First-principles data

formula & space group & case & theory & K$_0$ [GPa] & experimental value \\
\hline
trigonal Ga$_3$As$_2$Sb & P3m1 & - & SevenNet-l3i5 (machine-learned potential) & 52 & - \\
tetragonal InScN$_2$ & P4/mmm & - & DFT (LDA) & 209 & - \\
trigonal Zr$_5$Hf$_3$N$_8$ & P3m1 & - & MACE-MPA-0 (machine-learned potential) & 245 & - \\
orthorhombic SnSi$_3$CGe$_3$ & Amm2 & - & PET-OMat-S (machine-learned potential) & 68 & - \\
MgHg4Se2Te3 & I-4m2 & - & PET-MAD-S 1.6 (machine-learned potential) & 42 & - \\
orthorhombic ZrHf$_3$C$_3$O & Pmmm & - & MACE-MPA-0 (machine-learned potential) & 261 & - \\
4H-SiC & P6$_3$mc & started as P63mc & DFT (PBE) & 214 & bulk modulus 220 GPa (4H, 300 K, adiabatic, from measured elastic constants) \\
cubic TiNb & Pm-3m & - & PET-OMAD-S (machine-learned potential) & 116 & - \\
AlB2-type VB$_2$ & P6/mmm & - & PET-MAD-S 1.6 (machine-learned potential) & 242 & bulk modulus 286 GPa \\
orthorhombic W$_2$MoTa & Pmmm & - & DFT (PBEsol) & 294 & - \\
rocksalt GeSe & - & - & rev-vdW-DF2 & 60 & GeSe (Pnma): bulk modulus 37.9 GPa \\
rhombohedral ZrHfPb$_2$O$_6$ & R3m & - & SevenNet-l3i5+D3(BJ) (machine-learned potential) & 129 & - \\
rhombohedral Al$_3$GaO$_6$ & R3 & - & DFT (LDA) & 244 & - \\
monoclinic CrTa$_3$Hf$_2$C$_6$ & Cm & - & MACE-MPA-0 (machine-learned potential) & 295 & - \\
PbSi5C6 & P31m & - & PET-OMat-S (machine-learned potential) & 183 & - \\
InGaAlP3 & P3m1 & - & GFN1-xTB (tight binding) & 71 & - \\